compound  space group  system  method  volume [Å³ per atom]  measured
ZrSiO₄  Cmmm, orthorhombic  -  PBEsol+U  10.3  ZrSiO4 (I41/amd): volume = 10.90 Å³/atom (diffraction)
cubic AlP  -  ε_biax = +2% in the (111) plane  GFN1-xTB (tight binding)  22.1  -
TiSiO₄  C2, monoclinic  ε_biax = +0.5% in the (001) plane  PET-OMat-S (machine-learned potential)  21.0  -
Ti₃SrO₆  R32, rhombohedral  -  TPSS  11.4  -
GaScCu₂O₄  P-3m1, trigonal  -  DFT-PBEsol  11.8  -
GaZn₄MgOs₂  R-3m, rhombohedral  -  RPBE  15.1  -
ReMo₂TaS₈  P2/m, monoclinic  1.5 GPa  DFT (LDA)  16.3  -
ZnCd3S4  Amm2  Imm2 order  PET-MAD-S 1.6 (machine-learned potential)  23.8  -